ordered In0.6Al0.4P (R3m), under biaxial strain of -3% in the (11-20) plane by DD-r2SCANH -> calculated energy band gap 1.53 eV; vs experimental value: In0.6Al0.4P (alloy, P63mc): band gap 2.23 eV (nanostructure, 300 K, photoluminescence)
SmSeF (R-3m) by GGA-PBEsol -> electronic DOS in a window of about ±0.2 eV centered on the Fermi energy 2.638 states/eV per atom, spin polarization near the Fermi level 99.80 %, highest spin moment of any atom 5.185 μB
beryllium zinc mercury sulfide (Be2ZnHg5S8) (C2) by SG4 -> average electron effective mass 0.11 m_0
ZrS2 (P63mc), -0.5% biaxial strain in the (0001) plane by HSE06+D3 -> calculated energy band gap 1.89 eV; vs experimental value: ZrS2 (P-3m1): band gap 1.68 eV (n-type)
rubidium lithium chromium iodide (Rb2LiCrI6) (P-3m1), under biaxial strain of -2.25% in the (0001) plane by MS0 -> total magnetic moment per atom 0.30 μB per atom
ordered Mg0.5Cd0.5Se (P-6m2) by LDA -> ΔHf -0.77 eV per atom
NbZrSTe3 (P3m1), on the lattice of NbPtSTe3 by HISS -> calculated energy band gap 0.00 eV
Al7As3Sb4 (R3m) by r²SCAN -> cell volume per atom 26.6 Å3/atom
yttrium oxide (Y4O3) (R-3m), under 4 GPa by r²SCAN -> a 3.422 Å, lattice constant c 33.45 Å, ρ 5.928 g/cc, average nearest-neighbor distance 2.370 Å, average O-site bond length (6 nearest neighbors) 2.404 Å
Ti2Co3Ni2Al3 (P4mm), at 4 GPa by GGA-PBEsol (remark: doubtful: the run may have ended in a false, metastable or unconverged electronic or spin state) -> highest spin moment of any atom 0.000 μB
PtTa2Te6 (C2/m) by r²SCAN (remark: doubtful: it includes the strain energy of another functional's geometry) -> ΔHf -0.40 eV per atom
Zn6SSe2Te3 (Pm), under biaxial strain of -1.5% in the (001) plane by GGA-PBEsol -> cell volume per atom 24.0 Å3/atom
copper chloride (CuCl) (F-43m), in the CuBr lattice by GW (G₀W₀@PBE) -> calculated energy band gap 1.05 eV; vs experimental value: unstrained CuCl (F-43m): band gap 3.4 eV (4 K)
GeSi3C3 (R3m) by MS-B86bl (remark: doubtful: it includes the strain energy of another functional's geometry) -> ΔHf 0.50 eV per atom
Cs-Sr-Bi compound CsSrBi (P4/nmm), under 3 GPa by LDA -> average electron effective mass 0.18 m_0
CdOsCl6 (R-3) by r²SCAN -> cell volume per atom 23.2 Å3/atom